First-principles data

At the hybrid DFT (HSE06) level, triclinic LiHg₂TlTe₄ (lithium mercury thallium telluride) [P1] (remark: doubtful: it includes the strain energy of another functional's geometry) shows an E − E(I-42m ordering) of 3.852 meV atom⁻¹.

According to DFT (r2SCAN), Zr2YSe4 [P2/m] has an average of the 6 shortest interatomic distances from the Y site of 2.845 Å.

At the DSH level, tetragonal Li₄WO₅ (lithium tungsten oxide) [I4] shows a calculated electronic band gap of 6.40 eV. As measured, Li4WO5 (P-1) has a band gap of 4.12 eV (powder, UV-Vis diffuse reflectance).

According to PBEsol+DMFT, hexagonal intermetallic Y₃Rh₂ZnIn₃ [P-62m] has a largest lasting magnetic moment of any d shell in the paramagnetic regime of 0.039 μB, a max. instantaneous d moment of 1.171 μB and a mass enhancement factor of 1.026.

At the SCAN+rVV10 level, tetragonal Cu₂CrSe₄ (copper chromium selenide) [I-42m] (+1% uniaxial strain along [001]) shows a calculated electronic band gap of 0.24 eV.

According to PET-MAD-S 1.6 (machine-learned potential), hexagonal Rb₂Cs₄SbP [P-6m2] (on the lattice of Cs4K2SbP) has a C44 of 5.73 GPa, an isotropic Poisson ratio (VRH) of 0.311, a longitudinal sound velocity v_l (polycrystalline) of 2.322 km s⁻¹, a polycrystalline transverse sound velocity of 1.216 km s⁻¹ and a Debye temperature Θ_D from the average sound velocity of 112.5 K.

According to TM, tetragonal MgFe₂B₂ (magnesium iron boride) [I4/mmm] (remark: not the ground state) has an E_f of -0.18 eV/atom.

According to DFT-PBEsol, hexagonal intermetallic UCoAl₄ [P-62m] (+1% uniaxial strain along [0001]) has a unit-cell parameter a of 9.017 Å, a c-axis length of 4.101 Å, a ρ_calc of 6.985 g cm⁻³, a nearest-neighbor distance averaged over all atoms of 2.539 Å, a minimum distance from Co to its nearest neighbors of 2.325 Å and a longest Co bond length in the first coordination shell of 2.730 Å. Measurements on unstrained UCoAl4 (P-62m) find a = 9.161, c = 4.114 Å (293 K, diffraction).

According to HSE12, monoclinic Ge₂Bi₂Te₅ [Cm] has a calculated min. direct gap of 0.671 eV.

At the DFT (r2SCAN) level, Hf2CoRh [P4/mmm] shows a bulk modulus of 185 GPa.

At the hybrid DFT (HSE06) level, hexagonal LaCuSe₂ (lanthanum copper selenide) [P6₃/mmc] shows a calculated min. direct gap of 3.264 eV and a median energy of optical transitions of 6.284 eV.

According to DFT-PBEsol, Ti2Co8NiGa [P3m1] has a ρ_calc of 8.396 g cm⁻³, a nearest-neighbor distance averaged over all atoms of 2.379 Å, a unit-cell parameter a of 4.607 Å, a c-axis length of 7.485 Å and an average of the 16 shortest interatomic distances from the Ti site of 2.743 Å.